Computed values

formula; symmetry; system; functional; calculated band gap [eV]; experiment
Al5InSb6; No. 6; -; HSE06@PBE; 1.63; -
Rb3KZn2Pb2; Pm; -0.75% biaxial strain in the (001) plane; CAM-B3LYP; 2.50; -
Pb4H6Cl10Si4; No. 2; under 4.5 GPa; HSE06+D3; 2.59; -
CuMg2As2O8; No. 2; -; r²SCAN; 1.71; -
PtAgNi2Al4; Amm2; on the lattice of PtCoNi2Al4; GGA-PBEsol; 0.00; -
Sc6RuTe2; P-62m; -; HSE; 0.00; -
SnSi2; No. 156; -; WC; 0.00; -
GaTl2Zr; No. 139; -; HSE; 0.00; -
GeCO4; No. 82; -; HSE; 6.92; -
ZrZnCu2Se3Te; No. 8; -; HSE; 1.07; -
LaNbS4; I41/a; on the lattice of LaVS4; PBEsol0; 2.67; -
chalcostibite CuSbS2; Pnma; -; M06-2X; 4.27; band gap = 1.4 eV (powder, diffuse reflectance)
Bi2Sb2SeTe5; Cm; +3% shear strain between [100] and [010]; HSE06@PBE; 0.53; -
Zn3Mg4O7; No. 160; -4.5% biaxial strain parallel to (11-20), zero out-of-plane strain; BLYP; 3.14; -
MoMn2Al5; I4/mmm; -1.5% uniaxial strain along [100]; HSEsol; 0.00; -
AuS2Cl; No. 20; +0.5% strain applied along the [100] axis; PBEsol+D3; 1.18; -